Calculated properties

Q: What does HSE06@PBE give for defect chalcopyrite HgGa2Te4?
A: The theoretical bandgap energy is 1.38 eV.

Task: estimate the DFT (PBE) result for SnSi3O8 (C2) (+2% biaxial strain in the (001) plane, other dimensions held).
Answer: hole effective mass (harmonic mean over directions) 2.748 m_0, E_strain 0.539 meV atom⁻¹ and half-trace of the in-plane stress tensor (compression negative) 0.546 GPa

Q: What does PBE+D3(BJ) give for rhombohedral Al1 B5 N6 (#155) (+2% biaxial strain in the (0001) plane)?
A: The a is 4.617 Å, the lattice constant c is 19.34 Å, the crystal density is 2.303 g/cm³, the mean nearest-neighbour (NN) spacing is 1.516 Å, the shortest bond length from Al to its first coordination sphere is 1.764 Å and the longest Al–X distance (X = first-shell neighbor) is 1.764 Å.

Q: What does PBE+D3(BJ) give for hexagonal Al1 Ta1 Te4 (#187)?
A: The N(E) within ~0.4 eV of EF is 0.666 states/eV per atom.

Task: estimate the MACE-MPA-0 (machine-learned potential) result for rhombohedral Mg1 O6 Zn5 (#146).
Answer: mean atomic volume 12.4 Å3/atom

Q: What does DFT (PBE) give for cubic Ru4 Ta1 Ti1 (#216)?
A: The formation energy from the elements is -0.10 eV atom⁻¹.

Q: What does Tersoff (force field) give for Ge2Si (Imma) (+2.25% shear strain between [001] and [100])?
A: The E_strain is 2.338 meV atom⁻¹ and the shear stress component is 1.531 GPa.

Task: estimate the r2SCAN meta-GGA result for orthorhombic Ge2 Si2 Ta1 Ti3 (#47) (+3% uniaxial strain along [010]).
Answer: mean atomic volume 15.8 Å3/atom

Task: estimate the DFT (PBEsol) result for rhombohedral Ag1 Cl2 Na1 (#166).
Answer: formation energy from the elements -1.12 eV atom⁻¹

Q: What does DFT-LDA give for orthorhombic ordered InTe0.5Se0.25S0.25 (#42) (+1% biaxial strain in the (010) plane)?
A: The E_strain is 1.172 meV atom⁻¹ and the half-trace of the in-plane stress tensor (compression negative) is 0.676 GPa.

Q: What does PW91 give for ZrZnP (P-62m) (on the lattice of ZrCoP)?
A: The N(E) within ~0.2 eV of EF is 0.463 states/eV per atom.

Q: What does rev-vdW-DF2 give for SnGeSTe (R3m)?
A: The lowest ω_opt(Γ) (< 0 if imaginary) is 64.95 cm-1.

Q: What does WC give for Ag?
A: The N(E) within ~0.2 eV of EF is 0.263 states/eV per atom and the mean Fermi velocity ⟨vF⟩ is 14.19 10⁵ m/s.

Task: estimate the DFT (PBEsol) result for SrPbRu2O6 (I-42m).
Answer: mean atomic volume 12.0 Å3/atom

Task: estimate the MACE-MPA-0+D3(BJ) (machine-learned potential) result for FeOCl-type TiNBr (-4.5% uniaxial strain along [001]).
Answer: mean atomic volume 17.4 Å3/atom
As measured, unstrained TiNBr (Pmmn) has a volume of 18.26 Å³/atom (diffraction).

Task: estimate the WC result for orthorhombic C1 N3 V1 Zr3 (#38).
Answer: N(E) within ~0.2 eV of EF 0.400 states/eV per atom, spin polarisation near the Fermi level 8.61 % and maximum atom-resolved spin moment 0.581 μ_B